Calculated properties

TiGe (P63/mmc, #194), optimized from the NiAs prototype by DFT (PBEsol) -> mass per unit volume 5.759 g/cm^3, mean nearest-neighbour distance 2.597 Å, cell parameter a 3.535 Å, c-axis lattice parameter 6.422 Å, shortest Ti nearest-neighbor distance 2.597 Å [expt.: TiGe (orthorhombic, Pmm2): density = 5.86 g/cm³]
Sc2Ge2Se5 (P-3m1, #164) by DFT (PBE) (remark: doubtful: it includes the strain energy of another functional's geometry) -> formation enthalpy -0.99 eV atom⁻¹
ordered Cd0.5Zn0.5O (P3m1, #156), biaxially strained by +2.4% in the (0001) plane, cell otherwise fixed by DFT (PBE) -> min. optical phonon freq. at Γ (imag. as negative) 78.60 cm⁻¹
InGaNAs (P3m1), +2.4% biaxial strain in the (0001) plane, other dimensions held by DFT (PBEsol) (remark: doubtful) -> strain energy per atom 8.580 meV atom⁻¹
bcc Fe (Im-3m, #229), ε_biax = +1% in the (001) plane by DFT (PBEsol) -> volume 11.1 Å3/atom [expt.: unstrained Fe (Im-3m): volume = 11.76 Å³/atom (298 K, diffraction)]
rhombohedral Sb (R-3m) by revPBE (remark: doubtful: it includes the strain energy of another functional's geometry) -> E − E(Pm-3m) -69.30 meV atom⁻¹
Co (Fm-3m, #225) by vdW-DF-cx -> bulk modulus B 232 GPa [expt.: bulk modulus = 187 GPa (fcc)]
wurtzite SiGe (P63mc), -2.4% biaxial strain in the (0001) plane by DFT (PBE) -> strain energy per atom 15.80 meV atom⁻¹, mean in-plane stress σ∥ (positive = tensile) -4.982 GPa
AlGa5As5P (P3m1, #156) by MACE-MPA-0 (machine-learned potential) -> min. optical phonon freq. at Γ (imag. as negative) 37.86 cm⁻¹
ordered Sc2Hf0.5Zr0.5O5 (Amm2, #38), biaxially strained by -1.5% in the (001) plane, cell otherwise fixed by DFT (PBEsol) -> strain energy per atom 8.101 meV atom⁻¹, mean in-plane stress σ∥ (positive = tensile) -6.249 GPa
PtAgSn2 (P-3m1) by PET-OMat-S (machine-learned potential) -> G_Hill 19.16 GPa, VRH Young's modulus 52.51 GPa, single-crystal elastic constant C11 78.71 GPa, single-crystal elastic constant C12 51.17 GPa, single-crystal elastic constant C13 62.31 GPa, single-crystal elastic constant C33 119.9 GPa
Fe4HfY (F-43m, #216) by PET-OMat-S (machine-learned potential) -> G_Hill 52.15 GPa, VRH Young's modulus 131.2 GPa, single-crystal elastic constant C11 151.2 GPa, single-crystal elastic constant C12 59.99 GPa, single-crystal elastic constant C44 57.05 GPa, Poisson's ratio (Hill) 0.258